Simulation summary

In experiments on MgTiO3 (R-3), the Debye temperature is 687 K (from elastic constants, from the density and sound velocities measured by Liebermann). In experiments on MgTiO3 (ilmenite structure, R-3), the longitudinal speed of sound is 8.38 km/s (polycrystal) and the transverse speed of sound is 4.49 km/s (polycrystal). SevenNet-0 (machine-learned potential) gives MgTiO3 (R-3c) a C44 of 87.16 GPa, a polycrystalline Poisson's ratio ν (Hill average) of 0.300, a longitudinal acoustic velocity (polycrystalline average) of 8.998 km s⁻¹, a speed of sound (shear waves, polycrystal) of 4.808 km s⁻¹ and a Θ_D (elastic) of 729.8 K.